Calculated properties

When Hf2 Nb1 O6 in P-3m1, no. 164 is calculated with SevenNet-l3i5 (machine-learned potential), the c44 is 148.6 GPa, the Hill-averaged Poisson ratio is 0.333, the longitudinal sound velocity vl (polycrystalline) is 6.443 km/s, the transverse sound velocity vt of the polycrystalline aggregate is 3.221 km/s and the Debye temperature from elastic constants is 486.2 K.
When Al1 Co2 Cu1 in P-6m2, no. 187 is calculated with MACE-MPA-0 (machine-learned potential), the c44 is 63.34 GPa, the Hill-averaged Poisson ratio is 0.309, the longitudinal sound velocity vl (polycrystalline) is 5.594 km/s, the transverse sound velocity vt of the polycrystalline aggregate is 2.942 km/s and the Debye temperature from elastic constants is 430.9 K.
We ran PET-OMAD-S (machine-learned potential) on As2 Hf1 Mg1 in R-3m, no. 166 and found that its c44 is 43.49 GPa, its Hill-averaged Poisson ratio is 0.277, its longitudinal sound velocity vl (polycrystalline) is 4.277 km/s, its transverse sound velocity vt of the polycrystalline aggregate is 2.375 km/s and its Debye temperature from elastic constants is 289.6 K.
We ran PBE+D3 on ordered CdS0.5Te0.5 in P3m1, no. 156 and found that its c44 is 9.07 GPa, its Hill-averaged Poisson ratio is 0.386, its longitudinal sound velocity vl (polycrystalline) is 3.419 km/s, its transverse sound velocity vt of the polycrystalline aggregate is 1.474 km/s and its Debye temperature from elastic constants is 159.5 K.
We ran GFN1-xTB (tight binding) on ordered Si0.5Ge0.5 in P-3m1, no. 164 and found that its c44 is 29.64 GPa.
We ran SevenNet-0 (machine-learned potential) on Ni3AgIn2 in I4mm and found that its c44 is 13.86 GPa, its Hill-averaged Poisson ratio is 0.413, its longitudinal sound velocity vl (polycrystalline) is 3.950 km/s, its transverse sound velocity vt of the polycrystalline aggregate is 1.520 km/s and its Debye temperature from elastic constants is 202.3 K.
When In2 N7 Sc5 in R-3m, no. 166 is calculated with PET-OMat-S (machine-learned potential), the c44 is 109.8 GPa, the Hill-averaged Poisson ratio is 0.225, the longitudinal sound velocity vl (polycrystalline) is 8.016 km/s, the transverse sound velocity vt of the polycrystalline aggregate is 4.776 km/s and the Debye temperature from elastic constants is 688.5 K.
When ordered Ta0.5Nb0.5Co2 in P-6m2, no. 187 is calculated with PET-OMat-S (machine-learned potential), the c44 is 76.29 GPa.
When HfN (Fm-3m) is measured, the C44 is 150 GPa (295 K, neutron scattering), the Poisson's ratio is 0.25 (cubic) and the Debye temperature is 421 K (calorimetric). We ran DFT (LDA) on B1 hafnium(III) nitride and found that its c44 is 127.8 GPa, its Hill-averaged Poisson ratio is 0.259, its longitudinal sound velocity vl (polycrystalline) is 6.169 km/s, its transverse sound velocity vt of the polycrystalline aggregate is 3.518 km/s and its Debye temperature from elastic constants is 521.4 K.
We ran MACE-MPA-0 (machine-learned potential) on Al2 In1 O6 Sc1 in R3, no. 146 and found that its c44 is 86.52 GPa, its Hill-averaged Poisson ratio is 0.294, its longitudinal sound velocity vl (polycrystalline) is 7.973 km/s, its transverse sound velocity vt of the polycrystalline aggregate is 4.306 km/s and its Debye temperature from elastic constants is 652.4 K.
When BN (cubic, F-43m) is measured, the Poisson's ratio is 0.12. When BN in P-6m2 is calculated with GFN1-xTB (tight binding), the c44 is 0.39 GPa and the Hill-averaged Poisson ratio is 0.241.
When Ba2 Cr1 O6 V1 in P4/mmm, no. 123 is calculated with CHGNet 0.3.0 (machine-learned potential), the c44 is 77.25 GPa, the Hill-averaged Poisson ratio is 0.287, the longitudinal sound velocity vl (polycrystalline) is 5.965 km/s, the transverse sound velocity vt of the polycrystalline aggregate is 3.258 km/s and the Debye temperature from elastic constants is 461.2 K.